{"compound": "enargite Cu3AsS4", "system": "Hg_Cu defect (site 1 of 2), 1 in 12", "method": "PBEsol", "density of states within about 0.4 eV of the Fermi level [states/eV per atom]": 0.288}
{"compound": "GaAl5P2As4", "space_group": "P3m1, No. 156", "system": "neutral Ga_Al defect (site 4 of 5), 48-atom cell, from the pure elements", "method": "PET-OMat-S (machine-learned potential)", "defect formation energy [eV]": 0.40}
{"compound": "La2SbO2", "space_group": "I4/mmm, No. 139", "system": "(101) slab, 7.7 Å film", "method": "HSE06", "calculated band gap [eV]": 0.00, "experiment": "La2SbO2 (anti-ThCr2Si2 type tetragonal, I4/mmm): band gap 0.17 eV (film, optical absorption)"}
{"compound": "HfPd2In", "space_group": "P4/mmm, No. 123", "system": "Ag_In defect, under +1.6% of biaxial strain in the (001) plane (on the ordered crystal's own axes), 10% Ag", "method": "HSE06", "density of states within about 0.4 eV of the Fermi level [states/eV per atom]": 0.364}
{"compound": "LaBi3", "space_group": "I4/mmm, No. 139", "system": "(100) slab, 7.1 Å film", "method": "r2SCAN+SOC", "remark": "doubtful", "density of states within about 0.2 eV of the Fermi level [states/eV per atom]": 0.578}
{"compound": "Fe3CoNi6", "space_group": "P21/m, No. 11", "method": "PET-OMat-S (machine-learned potential)", "energy of formation [eV/atom]": -0.05}
{"compound": "AlB2-type ScB2", "system": "Sr_Sc defect, 1 in 8", "method": "LDA", "density of states within about 0.4 eV of the Fermi level [states/eV per atom]": 0.324}
{"compound": "Li2CdSiTe4", "space_group": "I-42m, No. 121", "method": "LDA", "shear modulus (Hill average) [GPa]": 10.60, "Young's modulus (Hill average) [GPa]": 28.74, "elastic constant C11 [GPa]": 48.40, "elastic constant C12 [GPa]": 33.04, "elastic constant C13 [GPa]": 25.75, "elastic constant C33 [GPa]": 37.68}
{"compound": "Ni3Si4", "space_group": "P-1, No. 2", "system": "neutral V_Si defect (6-fold site), 35-atom cell", "method": "r²SCAN", "density of states within about 0.4 eV of the Fermi level [states/eV per atom]": 0.352}
{"compound": "Sr2Pt3Zn6", "space_group": "P-62m, No. 189", "method": "PBEsol", "calculated band gap [eV]": 0.00}
{"compound": "Sc6Zn5Si", "space_group": "Cmmm", "system": "(010) surface, 14.0 Å film", "method": "HISS", "work function [eV]": 4.07}
{"compound": "beta-KP2SbSe6", "system": "neutral Se_Sb defect, 40-atom cell", "method": "PBEsol+D3(BJ)", "net spin moment of the cell [μB]": 1, "largest spin moment on one atom [μB]": 0.173}
{"compound": "Y3Ag2In", "space_group": "P4/mmm, No. 123", "system": "(110) slab, 10.2 Å film", "method": "HSE06", "density of states within about 0.2 eV of the Fermi level [states/eV per atom]": 0.632}
{"compound": "V9Ir", "space_group": "C2/m, No. 12", "system": "(100) slab, 12.0 Å film", "method": "HSEsol", "density of states within about 0.2 eV of the Fermi level [states/eV per atom]": 0.860}
{"compound": "BaCa2Au2", "space_group": "Cmc21", "system": "La substituting for Ba, 1 in 6", "method": "r²SCAN", "lattice constant a [Å]": 4.315, "lattice constant b [Å]": 14.78, "lattice constant c [Å]": 9.796, "mean distance from the doped site to its 18 nearest neighbours [Å]": 3.926, "change in volume per atom [%]": -1.436}
{"compound": "Hf4PdCu", "space_group": "P4/mmm, No. 123", "system": "(110) slab, 11.2 Å film", "method": "r²SCAN", "work function [eV]": 3.87}
{"compound": "Co2PdNi3", "space_group": "C2/m", "system": "(100) surface, 8.2 Å film", "method": "r²SCAN", "mean distance to the nearest neighbour [Å]": 2.431, "distance between the film's outermost nuclei [Å]": 6.624, "shortest distance between two atoms [Å]": 2.399}
{"compound": "FeSbSe", "space_group": "P21/c, No. 14", "system": "(010) slab, 6.0 Å film", "method": "r²SCAN", "mean distance to the nearest neighbour [Å]": 2.366, "distance between the film's outermost nuclei [Å]": 4.849, "shortest distance between two atoms [Å]": 2.270}
{"compound": "V2CoRu", "space_group": "P4/mmm", "method": "HSE06", "net moment [μB/atom]": 0.76}
{"compound": "CsBi2F7", "system": "(100) film, about 7 Å thick (on the ordered crystal's own axes), with H for the outermost F", "method": "HSE06", "calculated band gap [eV]": 4.88}
{"compound": "SrMgAg5", "system": "(100) film, about 7 Å thick", "method": "BLYP", "work function [eV]": 3.44}
{"compound": "Ta2WAl", "space_group": "P4/mmm, No. 123", "method": "MACE-MPA-0 (machine-learned potential)", "elastic constant C44 [GPa]": 79.57, "Poisson's ratio (Hill average)": 0.333, "longitudinal speed of sound in a polycrystal [km/s]": 4.683, "transverse speed of sound in a polycrystal [km/s]": 2.341, "elastic Debye temperature [K]": 306.2}
{"compound": "Y8GaGe3Te4", "space_group": "R-3m", "system": "neutral Y vacancy (next to 3 Ge and 3 Te), 32-atom cell", "method": "r²SCAN", "density of states within about 0.4 eV of the Fermi level [states/eV per atom]": 0.526}
{"compound": "CdZn4SeTe4", "space_group": "Imm2, No. 44", "system": "(100) slab, 6.4 Å film", "method": "PBEsol", "ionization energy [eV]": 5.32}